Calculated properties

Cd2Zn2S3Se (R3m, no. 160) was studied in Stillinger-Weber (force field), where its bulk modulus K equals 75 GPa.
Within MACE-MPA-0 (machine-learned potential), ordered Mg0.5Zn0.5Se (P3m1, no. 156) is found to have a bulk modulus K of 51 GPa.
CdHg2S3 (Imm2, no. 44) was studied in RPBE, where its bulk modulus K equals 58 GPa.
Within PET-MAD-S 1.6 (machine-learned potential), ScNbMo2 (P2/m, no. 10) is found to have a bulk modulus K of 154 GPa.
FeAl2B6 (C2/m, no. 12) was studied in MACE-MPA-0 (machine-learned potential), where its bulk modulus K equals 245 GPa.
Within PET-OMat-S (machine-learned potential), In2B2AsSb3 (Pmm2, no. 25) (remark: doubtful: it relaxed to a cell whose proportions differ from the given one's by over 8%) is found to have a bulk modulus K of 52 GPa.
cinnabar-type CdTe (P3221, no. 154) was studied in r²SCAN, where its bulk modulus K equals 45 GPa. As measured, CdTe (phase not stated) has a bulk modulus of 44.5 GPa (4 K, adiabatic).
Mn2Fe2PtNi3 (Amm2) was studied in PET-OMat-S (machine-learned potential), where its bulk modulus K equals 138 GPa.
TaNbP2 (P-6m2) was studied in PET-MAD-S 1.6 (machine-learned potential), where its bulk modulus K equals 169 GPa.
beta-HgS was studied in LDA, where its bulk modulus K equals 67 GPa. Measurements on HgS (cinnabar) find a bulk modulus of 19.4 GPa (isothermal, powder XRD).
NaCl-type SrO was studied in LDA, where its bulk modulus K equals 104 GPa. When it is measured, the bulk modulus is 87.3 GPa (298 K, adiabatic).
rutile-type MnF2 was studied in PBEsol, where its bulk modulus K equals 96 GPa. In the lab, it shows a bulk modulus of 88.3 GPa (ultrasonics).
In3PAs2 (P63mc) was studied in PET-OMat-S+D3(BJ) (machine-learned potential), where its bulk modulus K equals 56 GPa.
Al3AsSb2 (Imm2, no. 44) was studied in PET-MAD-S 1.6 (machine-learned potential), where its bulk modulus K equals 55 GPa.
Within PBEsol, alpha-quartz SiO2 (P3221, no. 154) is found to have a bulk modulus K of 30 GPa. Experimentally, it has a bulk modulus of 38 GPa (α-quartz).
half-Heusler ScNiSb was studied in LDA, where its bulk modulus K equals 124 GPa.
Ru3SiGe4 (P3m1, no. 156) was studied in PET-MAD-S 1.6 (machine-learned potential), where its bulk modulus K equals 120 GPa.
HfTiNbN3 (Cmmm, no. 65) was studied in MACE-MPA-0 (machine-learned potential), where its bulk modulus K equals 279 GPa.
Hf3TaC4 (R-3m, no. 166) was studied in PET-OMat-S (machine-learned potential), where its bulk modulus K equals 249 GPa.
Within MACE-MPA-0 (machine-learned potential), Nb2RuFe (P4/mmm, no. 123) is found to have a bulk modulus K of 201 GPa.
Li4MoO4 (I4/m, no. 87) was studied in MACE-MPA-0 (machine-learned potential), where its bulk modulus K equals 84 GPa.
rock-salt MgSe was studied in vdW-DF-cx, where its bulk modulus K equals 65 GPa. Experiment gives it a bulk modulus of 62.8 GPa (powder, energy-dispersive X-ray diffraction under pressure).
Within SevenNet-l3i5 (machine-learned potential), ordered Mg0.75Zn0.25O (R-3m, no. 166) is found to have a bulk modulus K of 147 GPa.
NiSi2 (Fm-3m) was studied in PBE, where its bulk modulus K equals 145 GPa.
Within PBE, Ni (Fm-3m) is found to have a bulk modulus K of 195 GPa. When it is measured, the bulk modulus is 177 GPa (polycrystal, 293 K, soft).
Within PBEsol, MoSi2-type FeAl2 (I4/mmm) is found to have a bulk modulus K of 156 GPa.
RuGa2 (Fddd, no. 70) (on the lattice of RuAl2) was studied in MACE-MPA-0 (machine-learned potential), where its bulk modulus K equals 220 GPa.
ordered InTe0.5Se0.5 (R3m, no. 160) was studied in LDA, where its bulk modulus K equals 33 GPa.
Within PET-OMat-S (machine-learned potential), Ag4Se3 (R-3m, no. 166) is found to have a bulk modulus K of 64 GPa.
Within PET-OMAD-S (machine-learned potential), YSc3InN5 (Cm, no. 8) is found to have a bulk modulus K of 185 GPa.
Within PBEsol, CdHfO3 (R3c) is found to have a bulk modulus K of 183 GPa.
vacancy-ordered double perovskite Cs2PbCl6 was studied in LDA, where its bulk modulus K equals 20 GPa.